Computed values

[LDA] ordered Mo0.25W0.75S2 (R3m, no. 160), -0.75% (0001) biaxial strain: calculated smallest direct gap = 1.520 eV; vs experiment: Mo0.25W0.75S2 (alloy, P63/mmc): band gap = 2.27 eV (1 layer, 300 K, scanning tunnelling spectroscopy)
[PBEsol] barium scandium niobium oxide (Ba2ScNbO6) (Pmm2, no. 25), -1.2% (010) biaxial strain: lattice constant a = 4.035 Å, lattice constant b = 8.289 Å, lattice constant c = 4.088 Å, density = 6.176 g/cm³, mean distance to the nearest neighbour = 2.133 Å, longest distance from O to its first shell of neighbours = 2.207 Å
[LDA] NaCl-type sodium bromide: elastic constant C44 = 10.05 GPa, Poisson's ratio (Hill average) = 0.274, longitudinal speed of sound in a polycrystal = 3.599 km/s, transverse speed of sound in a polycrystal = 2.009 km/s, elastic Debye temperature = 229.9 K; vs experiment: C44 = 9.7 GPa (rock-salt, single crystal, 293 K), Poisson's ratio = 0.264 (isotropic average of measured elastic constants), longitudinal speed of sound = 3.33 km/s (rock salt, 300 K, Hill average of single-crystal elastic constants, ultrasonic pulse), transverse speed of sound = 1.928 km/s (rock salt, 298 K, Hill average of single-crystal elastic constants, ultrasonic pulse), Debye temperature = 225 K (rocksalt, calorimetric, low-temperature limit)
[revPBE+D3(BJ)] indium aluminum nitride (In2AlN3) (P-3m1, no. 164): volume = 11.2 Å³/atom
[LAK] tungsten tin selenide (WSnSe4) (P-6m2, no. 187): density of states within about 0.2 eV of the Fermi level = 0.215 states/eV per atom
[PBEsol] thorium osmium boride (ThOs2B2) (Fddd, no. 70), +1.5% (010) biaxial strain: volume = 15.2 Å³/atom
[LDA] AlBN2 (P-6m2, no. 187): energy of formation = -0.88 eV/atom
[vdW-DF-cx] zinc iron oxide (Zn2FeO6), sheet: net moment = 0.31 μB/atom
[HSE06@PBE] ordered Hf0.5Zr0.5O2 (Pc, no. 7), +1% (001) biaxial strain: calculated smallest direct gap = 6.189 eV
[PBE] cadmium beryllium selenide (CdBe4Se5) (I-4m2, no. 119): mean electron mass = 0.25 m_e
[LDA] magnesium silicon nitride (MgSiN2) (R3m, no. 160), lattice parameters set to MgGeN2 values: calculated smallest direct gap = 1.285 eV; vs experiment: MgSiN2 (Pna21): smallest direct gap = 6.35 eV (film, optical transmittance)
[PBEsol] PSN (Pb2ScNbO6) (Amm2, no. 38): volume = 13.7 Å³/atom